Comparing methods with experiment: static dielectric constant

K2PtBr4 (P4/mmm)
- calculated, r2SCAN+rVV10: 5
- calculated, DFT (PBEsol): 5.858
- calculated, r2SCAN and r2SCAN+rVV10: 5.03
- expt.: 7.06 (in the basal plane, far-infrared reflectance)
- expt.: 4.2 (along c, far-infrared reflectance)

α-GaPO4
- calculated, DFT (PBE): 5.841
- calculated, DFT (r2SCAN): 5.56
- calculated, DFT (PBEsol): 5.856
- calculated, DFT (LDA): 5.942
- expt.: 6.6 (along c, constant stress)
- expt.: 5.8 (alpha-quartz type, single crystal, in the basal plane, 298 K, clamped)

alpha-HgS
- calculated, r2SCAN+rVV10: 16.9
- expt.: 20 (cinnabar, at 1 MHz)

weissbergite (TlSbS2) (P-1)
- calculated, r2SCANh: 69.9
- calculated, DFT (r2SCAN): 57
- calculated, DFT (LDA): 46.3
- calculated, DFT (PBE): 49.6
- calculated, r2SCAN+rVV10: 46.3
- calculated, DFT (PBEsol): 45.8
- calculated, r2SCAN+D3: 48.3
- calculated, HSEsol: 59.5
- expt.: 11.891 (300 K)

Pb5Sb8S17 (C2/c)
- calculated, r2SCAN+rVV10: 41
- expt.: 180 (295 K, at 10 GHz)

chalcopyrite CdGeP2
- calculated, PBE0: 11.8
- calculated, DFT (PBE): 15.6
- calculated, DFT (r2SCAN): 13.2
- calculated, RPBE: 15.8
- calculated, PBE+D3: 14.7
- calculated, DFT (LDA): 15
- calculated, hybrid DFT (HSE06): 12.2
- calculated, DFT (PBEsol): 15.1
- expt.: 12.02 (chalcopyrite)

NaBa4Sb3O12 (Im-3m)
- calculated, PBE+D3: 26.8
- calculated, DFT (LDA): 23.4
- calculated, DFT (r2SCAN): 22.7
- calculated, hybrid DFT (HSE06): 26.9
- calculated, DFT (PBEsol): 26.8
- calculated, PBE0: 26.4
- calculated, DFT (PBE): 32.9
- calculated, B3LYP: 33.7
- expt.: 14.8 (cubic, at 1 MHz)

chalcopyrite ZnSiP2 (I-42d)
- calculated, DFT (LDA): 12.4
- calculated, r2SCANh: 10.7
- calculated, DFT (PBEsol): 12.5
- calculated, DFT (r2SCAN): 11.2
- calculated, PBE0: 10.4
- calculated, r2SCAN0: 10.1
- calculated, HSE06+D3: 10.4
- calculated, hybrid DFT (HSE06): 10.6
- expt.: 11.52 (average over crystal directions)
- expt.: 11.2